First-principles data

Calculations on Co8RhPt (space group P4/m) with DFT (PBEsol) yield a ΔEf of 0.02 eV atom⁻¹.

Calculations on ordered ZnS0.5Se0.5 (space group P-4m2) (biaxial ε∥ = +1.6%, (001) plane) with LAK yield a volume of 22.2 Å³ per atom.

With HSE06+BSE, we obtain for chromium hexafluoride (CrF6) (space group R-3) (at p = 4 GPa) a binding energy of the first direct exciton of 2.404 eV and a lowest optically allowed excitonic transition energy of 2.376 eV.

Calculations on ZrTi2CuCd2 (space group I4/mmm) with MACE-MPA-0 (machine-learned potential) yield a softest optical mode frequency at q = 0 (negative if unstable) of 55.00 cm-1.

With DFT (r2SCAN), we obtain for gallium(III) selenide (Ga2Se3) (space group Cm) a computed Eg of 1.15 eV. Experimentally, Ga2Se3 (phase not stated) has a band gap of 1.9 eV.

With HSE06+D3(BJ), we obtain for copper(I) iodide (CuI) (space group Cmme) (remark: without LO-TO splitting) an ω_max(Γ) of 259 cm-1. Experiment gives CuI (F-43m) a highest zone-centre phonon of 133 cm⁻¹ (single crystal, 80 K, Raman).

With HSEsol, we obtain for ω-niobium (uniaxial strain ε = +3% along [1-100]) a computed Eg of 0.00 eV. When unstrained Nb (phase not stated) is measured, the band gap is 0 eV (a metal, no gap).

Calculations on MnFeNiGa (space group F-43m) (at 2.5 GPa) with DFT (r2SCAN) yield a volume of 11.5 Å³ per atom.